[PBEsol] SnHfO4 [Cmmm], same cell size and shape as SnGeO4: lowest optical phonon at the zone centre (negative if imaginary) = -153.8 cm⁻¹, mean electronic relative permittivity = 4.273
[LDA] Ga4P3As [P-4m2], (001) biaxial strain, ε∥ = -2.4%, ε⊥ = 0: lowest optical phonon at the zone centre (negative if imaginary) = 69.48 cm⁻¹
[PET-OMat-S (machine-learned potential)] Zr2CN [P4/mmm], on the lattice of Ti2CN: lowest optical phonon at the zone centre (negative if imaginary) = 256.7 cm⁻¹
[PET-OMat-S (machine-learned potential)] AuCuCl2 [P3m1]: lowest optical phonon at the zone centre (negative if imaginary) = -62.85 cm⁻¹
[MEAM (force field)] Mn2Fe2CoNi3 [P4mm]: lowest optical phonon at the zone centre (negative if imaginary) = 63.92 cm⁻¹
[MACE-MPA-0 (machine-learned potential)] TiSiO4 [C2]: lowest optical phonon at the zone centre (negative if imaginary) = 32.66 cm⁻¹
[PET-OMat-S (machine-learned potential)] CoNi4Si10 [I4/m]: lowest optical phonon at the zone centre (negative if imaginary) = 161.8 cm⁻¹
[PBEsol] rosiaite (PbSb2O6): lowest optical phonon at the zone centre (negative if imaginary) = 76.00 cm⁻¹, mean electronic relative permittivity = 4.515, long-wavelength refractive index (mean over directions) = 2.125; vs experiment: refractive index = 1.92 (at 589 nm, along c, immersion in Cargille liquids)